First-principles data

| crystal | symmetry | case | method | remark | result | experiment |
|---|---|---|---|---|---|---|
| Zr5N2 (301) | C2/c, no. 15 | - | r2SCAN meta-GGA | - | surface energy γ 2.13 J/m2 | - |
| Cu3PSe2S2 | Pmn21 | - | HSE06 hybrid DFT | - | calculated Eg (direct) 1.60 eV; calculated electronic band gap Eg with SOC included 1.58 eV | - |
| Mg8Cd3SnS12 | P1, no. 1 | - | r2SCANh | - | ΔHf -1.32 eV/atom | - |
| Pt3Te2 (10-11) | R32, no. 155 | - | r2SCAN meta-GGA | - | H adsorption energy (r2SCAN) -0.162 eV; *CO adsorption energy ΔE from r2SCAN -1.28 eV; ΔE(H*) − ΔE(CO*) computed with r2SCAN 1.12 eV | - |
| HfTiNbC3 | Imm2 | - | r2SCAN meta-GGA | - | shear modulus 204 GPa; Young modulus 490 GPa | - |
| cubic GeTe | Fm-3m, no. 225 | - | vdW-DF3-opt2 | - | volume per atom 26.6 A^3/atom | volume 26.81 Å³/atom (diffraction) |
| VB3 | C2/m | - | r2SCAN meta-GGA | - | equilibrium crystal shape (ECS) elongation 1.21; flatness of the equilibrium crystal habit 1.07; area fraction of the dominant facet family in the Wulff shape 39 %; average surface energy of the equilibrium crystal shape 2.91 J/m2; formation energy E_f of 5 nm NPs -0.362 eV/atom; degree of sphericity of the equilibrium crystal habit 0.92 | - |
| ordered Mg0.5Cd0.5S | I-42d, no. 122 | - | G₀W₀@r2SCAN | - | calculated G0W0 band gap 3.86 eV | - |
| PrIr2Zn4 | P42/mnm, no. 136 | - | r2SCAN+rVV10 | - | equilibrium crystal shape (ECS) elongation 1.08; flatness of the equilibrium crystal habit 1; area fraction of the dominant facet family in the Wulff shape 45 %; average surface energy of the equilibrium crystal shape 1.54 J/m2; formation energy E_f of 5 nm NPs -0.217 eV/atom; degree of sphericity of the equilibrium crystal habit 0.96 | - |
| RbYO2 (0001) | R-3m, no. 166 | - | r2SCAN meta-GGA | - | surface energy γ 0.62 J/m2 | - |
| ZnZr4N3 | P63/mmc | - | r2SCAN meta-GGA | - | magnetization M 0.00 μB per atom | - |
| Cu2Si | P-62m | - | r2SCAN meta-GGA | - | bulk modulus 151 GPa | - |
| TiO2-II | - | - | derived from HSE06, and from the study of doping limits (r2SCAN, against HSE06's band edges) | - | width of the Fermi-level window between the doping limits 2.85 eV | - |
| huntite-type YGa3(BO3)4 | R32 | - | DD-RSH-CAM with spin-orbit coupling | - | calculated DD-RSH-CAM Eg(min. direct) − Eg(fundamental) 0.23 eV | - |
| BaZnBi2 | I4/mmm | (101) surface | DFT (PBEsol) | - | surface energy γ 0.48 J/m2 | - |
| Sm3BiO6 | R-3, no. 148 | - | HSE06 hybrid DFT | 4f levels left out | calculated band-gap energy 3.82 eV | - |